- YRhAuCd [No. 47]: r2SCAN+SOC calculated band gap E_g 0.00 eV
- KNaSn2Bi2 [No. 99]: r2SCAN+SOC calculated band gap E_g 0.00 eV
- Ti2GaN [R3m]: TM calculated band gap E_g 0.00 eV
- CdMgSSe [P-4m2]: CAM-B3LYP calculated band gap E_g 5.39 eV
- PbZrP2O8 [P-3m1], on the lattice of BaZrP2O8: r2SCANh+SOC calculated band gap E_g 4.41 eV
- K2NaInI4 [No. 10], +0.75% axial strain in the [010] direction: DFT-HSE06 calculated band gap E_g 3.48 eV
- Ba3Lu4O9 [No. 146], ε = +1.5% along [1-100], all other strain components zero: DD-r2SCANH calculated band gap E_g 6.00 eV [lab value: unstrained Ba3Lu4O9 (R3): band gap = 5.64 eV (powder, diffuse reflectance)]
- BaLaIr2Ge6 [Amm2]: DFT-PBEsol calculated band gap E_g 0.00 eV
- Cs4BeBi2 [No. 166]: DD-RSH-CAM calculated band gap E_g 1.65 eV
- MgHgO2 [No. 194]: DFT-HSE06 calculated band gap E_g 3.20 eV
- Be2CdZn3Te6 [No. 156]: DFT-r2SCAN calculated band gap E_g 1.83 eV
- rutile stannic oxide: DFT-HSE06 calculated band gap E_g 2.79 eV [lab value: band gap = 3.6 eV (300 K, optical)]